Computed values

Compound, Space group, Functional, Result, expt.
Cu2SiSe3, Cc, HSE06, E_f -0.43 eV per atom, -
Sr3(BO3)P, P6_3/mmc, HSE06, theoretical electronic band gap 2.91 eV, -
TiBeB4, Immm, r2SCAN, theoretical electronic band gap 0.00 eV, -
ordered SnAs0.5P0.5, R3m, rev-vdW-DF2, mean atomic volume 27.9 Å³/atom, -
bismuth tin sulfide (Bi2SnS4), R-3m, r2SCAN, electronic contribution to the dielectric constant 13.04; wavenumber of the softest optical phonon 29 cm-1; wavenumber of the highest vibrational mode at the Brillouin zone center with TO–LO splitting 258 cm-1, -
LiSi5S, P-3m1, r2SCAN+rVV10, net magnetization 0.00 μ_B/atom, -
FrMgF3, Pm-3m, r2SCAN, mass density 6.53 g/cm^3; energy relative to the most stable decomposition products 99 meV per atom, -
rocksalt MnO, Fm-3m, r2SCAN, mean atomic volume 10.8 Å³/atom, volume = 10.98 Å³/atom (diffraction)